Simulation summary

lutetium pyrosilicate (Lu2Si2O7) (space group C2/m), Cu-for-Si substitution (Cu(Si)), 1/6 substitution; r²SCAN; computed widest gap near the Fermi level: 3.998 eV; computed gap between filled and empty levels: 0.767 eV; vs experimental value: undoped Lu2Si2O7 (C2/m): optical gap 7.15 eV (10 K, exciton peak in synchrotron VUV luminescence excitation)
Pb5SSe3Te (space group I4mm), neutral Pb vacancy (next to 5 Se and 1 Te), 30-atom cell; HSE; computed widest gap near the Fermi level: 0.879 eV; computed gap between filled and empty levels: 0.000 eV
Cs2MnZnF6 (space group Fm-3m); DD-RSH-CAM; computed widest gap near the Fermi level: 8.879 eV; computed gap between filled and empty levels: 8.879 eV; largest spin moment on one atom: 4.599 μB
PNO (space group Cc), S-for-O substitution (S(O)), 1/12 substitution; GW (G0W0 from r2SCAN); computed widest gap near the Fermi level: 7.197 eV; computed gap between filled and empty levels: 7.197 eV
GeSb4S7 (space group P-3m1), Al-for-Ge substitution (Al(Ge)), 1/4 substitution; rev-vdW-DF2; computed widest gap near the Fermi level: 0.330 eV; computed gap between filled and empty levels: 0.000 eV
Ca4LaB3O10 (space group Cm); HISS; computed widest gap near the Fermi level: 6.920 eV; computed gap between filled and empty levels: 6.920 eV
germanium (Ge) (space group P-3m1), substitutional vanadium impurity, 1/36 substitution; HSE (remark: doubtful: the moment doesn't fit the electron count, so bands are partly filled on this k-mesh); computed widest gap near the Fermi level: 0.464 eV; computed gap between filled and empty levels: 0.000 eV; net spin moment of the cell: 2.5 μB; largest spin moment on one atom: 2.185 μB
CuCNS (space group P6_3mc); M06-2X; computed widest gap near the Fermi level: 6.004 eV; computed gap between filled and empty levels: 6.004 eV; vs experimental value: band gap 3.6 eV
Cd2Sn3ZnO6 (space group Cm); r2SCANh; computed widest gap near the Fermi level: 0.669 eV; computed gap between filled and empty levels: 0.537 eV
CdAlSbTe (space group R3m), Ag-for-Cd substitution (Ag(Cd)), 1/7 substitution; GGA-PBEsol; computed widest gap near the Fermi level: 0.947 eV; computed gap between filled and empty levels: 0.000 eV
rock salt aluminum nitride, Te-for-Al substitution (Te(Al)), 1/27 substitution; revTPSS; computed widest gap near the Fermi level: 2.966 eV; computed gap between filled and empty levels: 0.000 eV; vs experimental value: undoped AlN (P63mc): band gap 6.1 eV
Zn17BS18 (space group R3m); HSEsol; computed widest gap near the Fermi level: 3.099 eV; computed gap between filled and empty levels: 0.000 eV